With HSEsol, we obtain for 211 MAX phase Nb2AlC a stiffness matrix element C33 of 323 GPa, a stiffness matrix element C44 of 158 GPa and a stiffness matrix element C66 of 120 GPa.
With HSE06+D3, we obtain for rock salt barium oxide in Fm-3m a stiffness matrix element C33 of 148 GPa, a stiffness matrix element C44 of 35.5 GPa and a stiffness matrix element C66 of 35.5 GPa. In experiments on BaO (Fm-3m), the C44 is 35.5 GPa (single crystal, 293 K, ultrasonic).
Calculations on LaRu4Sb12 in Im-3 with HSE06+D3 (remark: perhaps far from converged in the k-mesh) yield a stiffness matrix element C33 of 249 GPa, a stiffness matrix element C44 of 48.3 GPa and a stiffness matrix element C66 of 48.3 GPa.
With SCAN, we obtain for BeAl2O4 in Pnma a stiffness matrix element C33 of 542 GPa, a stiffness matrix element C44 of 152 GPa and a stiffness matrix element C66 of 148 GPa.
With optB88-vdW, we obtain for rock salt barium sulfide in Fm-3m a stiffness matrix element C33 of 104 GPa, a stiffness matrix element C44 of 17.9 GPa and a stiffness matrix element C66 of 17.9 GPa.
With r²SCAN+D3, we obtain for vaesite (nickel disulfide) a stiffness matrix element C33 of 202 GPa, a stiffness matrix element C44 of 70.9 GPa and a stiffness matrix element C66 of 70.9 GPa.
Calculations on uranium dioxide (UO2) in Fm-3m with AM05 yield a stiffness matrix element C33 of 398 GPa, a stiffness matrix element C44 of 78.4 GPa and a stiffness matrix element C66 of 78.4 GPa. When it is measured, the C44 is 62 GPa (fluorite, single crystal, 298 K).
Calculations on wurtzite BeO in P63mc with HSE06 yield a stiffness matrix element C33 of 502 GPa, a stiffness matrix element C44 of 149 GPa and a stiffness matrix element C66 of 168 GPa. Experiment gives BeO (P63mc) a C33 of 491.6 GPa (single crystal, 300 K), a C44 of 147.7 GPa (wurtzite, 298 K, ultrasonic) and a C66 of 167 GPa (from X-ray data).
Calculations on tetragonal cerium vanadate in I4_1/amd with optB88-vdW yield a stiffness matrix element C33 of 276 GPa, a stiffness matrix element C44 of 38.9 GPa and a stiffness matrix element C66 of 10.0 GPa.
With optB88-vdW, we obtain for filled skutterudite CeFe4P12 in Im-3 a stiffness matrix element C33 of 339 GPa, a stiffness matrix element C44 of 124 GPa and a stiffness matrix element C66 of 124 GPa.
With r²SCAN+D3, we obtain for iron monoaluminide (FeAl) in Pm-3m a stiffness matrix element C33 of 270 GPa, a stiffness matrix element C44 of 116 GPa and a stiffness matrix element C66 of 154 GPa.
With vdW-DF3-opt2, we obtain for β-iron monoboride a stiffness matrix element C33 of 525 GPa, a stiffness matrix element C44 of 206 GPa and a stiffness matrix element C66 of 199 GPa.